Simulation summary

rVV10 gives zinc blende cadmium sulphide (uniaxially strained by -1% along [001]) an atomic volume of 26.2 Å³ per atom. As measured, unstrained CdS (F-43m) has a volume of 24.81 Å³/atom (diffraction). HSEsol+SOC gives Pd3AgCu2 (P-3m1) an atomic volume of 13.9 Å³ per atom. rev-vdW-DF2 predicts that BaAuAl2Ge (I4mm) has a mean density of states in a window of roughly ±0.2 eV centred on E_F of 0.284 states/eV per atom. r2SCAN predicts that FePdPt2 (No. 123) (uniaxially strained by +1.5% along [110]) has an average Poisson strain of -0.491 %. rVV10 predicts that Al2B (P-3m1) (remark: without LO-TO splitting) has a highest-frequency Γ mode without LO–TO splitting of 579 1/cm. MS-PBEl predicts that Ca2AgSi (No. 225) has a mean density of states in a window of roughly ±0.2 eV centred on E_F of 0.409 states/eV per atom and an average band velocity magnitude at E_F of 5.571 10⁵ m/s. PBEsol gives ThCr2Si2-type LaCo2P2 (under 2 GPa) (remark: without LO-TO splitting) a highest-frequency Γ mode without LO–TO splitting of 392 1/cm. As measured, LaCo2P2 (I4/mmm) at ambient pressure has a highest zone-centre phonon of 347.6 cm⁻¹ (single crystal, Raman). HSE06 gives InGa2Al3Sb6 (Pmm2) a calculated band-gap energy of 1.13 eV. BLYP+SOC gives ordered W1.5Mo0.5Ru (No. 123) (remark: doubtful: it includes the strain energy of another functional's geometry) a heat of formation of 0.25 eV per atom. r2SCAN+D4 predicts that GaAsS4 (I-4) has a lowest zone-centre optic mode frequency (negative when imaginary) of 96.13 1/cm, a mean electronic dielectric constant ε_∞ of 5.600, a long-wavelength index of refraction (isotropic average) of 2.366 and a Δn (n_e − n_o) of 0.072. PET-OMat-S (machine-learned potential) predicts that TaCuGe (No. 194) (using the ZrCuGe cell parameters) has a lowest zone-centre optic mode frequency (negative when imaginary) of 60.30 1/cm. r2SCAN gives Sr2CuO3 (Immm) (-2% uniaxial strain along [001]) (remark: without LO-TO splitting) a highest-frequency Γ mode without LO–TO splitting of 525 1/cm. GFN1-xTB (tight binding) predicts that InGaBAlP4 (Pm) (-3.6% uniaxial strain along [001]) (remark: without LO-TO splitting) has a highest-frequency Γ mode without LO–TO splitting of 558 1/cm. HSE06 gives ordered ZrTiSi0.5Ge0.5 (No. 74) a heat of formation of -0.84 eV per atom. r2SCAN gives tellurium dioxide (TeO2) (No. 5) (biaxially strained by +1.5% in the (100) plane) a maximum distance from Te to its first-shell neighbors of 1.978 angstrom and a lattice strain perpendicular to the (100) planes of -1.585 %. PBEsol gives PtIr2Cu3 (No. 187) (biaxially strained by +1.5% in the (0001) plane) (remark: without LO-TO splitting) a highest-frequency Γ mode without LO–TO splitting of 244 1/cm. PET-OMAD-S (machine-learned potential) predicts that BaMg2SbBi (No. 8) has an atomic volume of 32.5 Å³ per atom. PET-MAD-S 1.6 (machine-learned potential) predicts that Ba2Zn4Bi3P (No. 21) (remark: doubtful: it relaxed to a cell whose proportions differ from the given one's by over 8%; without LO-TO splitting) has a highest-frequency Γ mode without LO–TO splitting of 212 1/cm. BEEF-vdW gives ZrIrCoAl (No. 216) (biaxially strained by +2.4% in the (001) plane) an atomic volume of 15.7 Å³ per atom. PBEsol gives Rb2Ag2ThS4 (No. 12) an atomic volume of 25.5 Å³ per atom. r2SCAN predicts that Sr3Lu4O9 (R3) has a heat of formation of -3.51 eV per atom. PBEsol gives RbBrF2 (No. 194) a mean electronic dielectric constant ε_∞ of 2.174, a long-wavelength index of refraction (isotropic average) of 1.474 and a Δn (n_e − n_o) of 0.199. PBEsol predicts that Lu3Ni2Au (No. 123) has a bulk modulus B of 106 GPa. GFN1-xTB (tight binding) predicts that GaAl2BAs4 (Pmm2) has an atomic volume of 19.8 Å³ per atom. HSE06 gives Y2InSi (No. 38) a mean density of states in a window of roughly ±0.2 eV centred on E_F of 0.554 states/eV per atom. PBEsol gives Rb2PdF2Br2 (No. 25) (using the Rb2PdF2Cl2 cell parameters) (remark: without LO-TO splitting) a highest-frequency Γ mode without LO–TO splitting of 430 1/cm. r2SCAN gives α-PbO2-type stannic oxide (No. 60) (biaxially strained by +0.8% in the (001) plane) an a of 4.770 angstrom, a b lattice parameter of 5.789 angstrom, a lattice constant c of 5.204 angstrom, a density of 6.966 g/cm^3, a mean nearest-neighbour distance of 2.043 angstrom and a shortest O–neighbor distance in the first coordination shell of 2.043 angstrom. In the lab, SnO2 (Pbcn) shows a = 4.714, b = 5.727, c = 5.214 Å (powder, X-ray diffraction, on the paper's own axes). In the lab, unstrained SnO2 (tetragonal, hexagonal or orthorhombic) shows a density of 6.95 g/cm³. HSE12s+SOC predicts that MgAs2O6 (No. 12) has a calculated direct gap E_g,dir of 5.536 eV and a harmonic mean of the directional hole effective masses of 2.518 m0. r2SCAN+D4 predicts that SrCd2TeO6 (No. 148) (remark: doubtful) has a harmonic mean of the directional hole effective masses of 3.138 m0. r2SCAN+D3(BJ) gives ordered TiMoS2.5Se1.5 (No. 156) (sheared by +3.38% between the [11-20] and [1-100] axes) (remark: without LO-TO splitting) a highest-frequency Γ mode without LO–TO splitting of 445 1/cm. r2SCAN gives BiSbV2O8 (No. 3) (biaxially strained by +3% in the (100) plane) (remark: without LO-TO splitting) a highest-frequency Γ mode without LO–TO splitting of 902 1/cm. r2SCAN0 gives ordered InAs0.8Sb0.2 (No. 160) (under 0.5 GPa) an atomic volume of 28.9 Å³ per atom.